{"compound": "ordered In0.5Al0.5", "space_group": "R-3m", "method": "r2SCAN", "computed band gap [eV]": 0.00}
{"compound": "cooperite (platinum monosulfide)", "system": "(001) biaxial strain, ε∥ = +1.5%, ε⊥ = 0", "expt.": "PtS (tetragonal, B17, P42/mmc): band gap = 0.64 eV (polycrystal, thermal gap, p-type)", "method": "PBE0@PBE", "computed band gap [eV]": 2.32}
{"compound": "BiSbSeTe2", "system": "sheet", "method": "r2SCAN", "computed band gap [eV]": 0.95}
{"compound": "MgPbN2", "space_group": "P3m1", "system": "at 12 GPa", "method": "SCAN", "computed band gap [eV]": 0.00}
{"compound": "cubic HfO2", "space_group": "Fm-3m", "expt.": "HfO2 (phase not stated): band gap = 5.68 eV", "method": "GW (G0W0@PBEsol)", "computed band gap [eV]": 5.37}
{"compound": "Fe2CoNi3B6", "space_group": "Amm2", "system": "-2.25% biaxial strain in the (010) plane", "method": "revTPSS", "computed band gap [eV]": 0.00}
{"compound": "ordered MoSe1.5Te0.5", "space_group": "P3m1", "expt.": "MoSe1.5Te0.5 (alloy, P63/mmc): optical gap = 1.42 eV (1 layer, photoluminescence peak)", "method": "PBE+D3(BJ)", "computed band gap [eV]": 0.57}
{"compound": "TiPtS4", "space_group": "P2/m", "method": "LAK", "computed band gap [eV]": 0.79}
{"compound": "WMoS4", "space_group": "P-6m2", "system": "-1% uniaxial strain along [1-100]", "expt.": "unstrained WMoS4 (alloy, P63/mmc): band gap = 1.4 eV (photoluminescence at ambient conditions)", "method": "GW (G0W0@PBE)", "computed band gap [eV]": 1.30}
{"compound": "Ba2LaTaO6", "space_group": "P4/mmm", "method": "PW91", "computed band gap [eV]": 0.00}
{"compound": "Cr2FeCoO6", "space_group": "R3", "system": "(11-20) biaxial strain, ε∥ = +1%, ε⊥ = 0", "method": "PBEsol", "computed band gap [eV]": 0.00}
{"compound": "HfSnO4", "space_group": "R-3m", "method": "AM05", "computed band gap [eV]": 2.23}
{"compound": "ordered Mg0.75Zn0.25O", "space_group": "Pm-3m", "system": "uniaxial strain ε = +1% along [110]", "method": "PBE+U", "computed band gap [eV]": 2.42}
{"compound": "BiSbS3", "space_group": "Pnma", "method": "PBE", "computed band gap [eV]": 1.10}
{"compound": "21R-carborundum", "space_group": "R3m", "system": "(0001) in-plane biaxial strain of +1.2%", "expt.": "unstrained SiC (21R, R3m): band gap = 2.86 eV (exciton energy gap, at 4.2 or 6 K)", "method": "PBE", "computed band gap [eV]": 1.80}
{"compound": "molybdenum(IV) selenide", "system": "nanosheet, +2.25% in-plane biaxial strain", "method": "HSE06@PBE", "computed band gap [eV]": 1.64}